Simulation summary

| Compound | Space group | System | Theory | Remark | Result | experimental value |
|---|---|---|---|---|---|---|
| Zr3C2N | I4/mmm, No. 139 | - | optB88-vdW | - | average volume per atom 12.8 Å3/atom | - |
| In2Se5 | I4/m, No. 87 | - | rSCAN | - | computed bandgap energy 1.62 eV | - |
| GaFe | Pm-3m, No. 221 | - | DFT-HSE06 | doubtful: the run may have ended in a false, metastable or unconverged electronic or spin state | formation enthalpy 0.18 eV/atom | - |
| TeOF2 | P1 | - | AFQMC | - | cohesive energy 3.284 eV/atom | - |
| AlScN2 | Pmc2_1, No. 26 | +0.75% uniaxial strain along [010] | PET-MAD-S 1.6 (machine-learned potential) | doubtful: it relaxed to a cell whose proportions differ from the given one's by over 8% | average volume per atom 12.2 Å3/atom | - |
| Ga4Ge4Te3S | Pm, No. 6 | - | r2SCAN+rVV10 | - | formation enthalpy -0.33 eV/atom | - |
| NbCrBa2S6 | Fm-3m, No. 225 | - | DFT-r2SCAN | not the ground state | magnetic moment 0.30 Bohr magnetons per atom | - |
| Au4AgCa2Sb3 | P-4m2, No. 115 | - | PET-MAD-S 1.6 (machine-learned potential) | - | average volume per atom 23.8 Å3/atom | - |
| antifluorite dilithium telluride | Fm-3m, No. 225 | -1% biaxial strain in the (001) plane | rev-vdW-DF2 | - | average volume per atom 22.4 Å3/atom | unstrained Li2Te (Fm-3m): volume = 22.93 Å³/atom (diffraction) |
| Al2AgBa | R-3m, No. 166 | - | r2SCAN-L | - | density of states within about 0.2 eV of the Fermi energy 0.786 states/eV per atom; average v_F 4.070 10⁵ m/s | - |
| PdZr2Ge | P4/mmm, No. 123 | - | DFT (LDA) | - | formation enthalpy -0.66 eV/atom | - |
| LiGaTe2 (lithium gallium ditelluride) | I4/mcm, No. 140 | - | PET-OMAD-S (machine-learned potential) | - | average volume per atom 25.3 Å3/atom | - |
| PdYLiSi | F-43m, No. 216 | - | GW (G0W0 from r2SCAN) | - | computed bandgap energy 0.87 eV | - |
| LiNb3O8 | C2/c | - | HISS | - | electron effective mass 1.34 m0 | - |
| Zn3MgSi2S8 | R-3m, No. 166 | - | DFT-PBEsol | doubtful | average electronic part of the relative permittivity 8.045; isotropically averaged refractive index n(λ → ∞) 2.836 | - |
| HP3-silicon(IV) sulfide | - | -1.6% biaxial strain in the (001) plane | evGW0@r2SCAN | - | computed minimum direct energy gap 4.814 eV | - |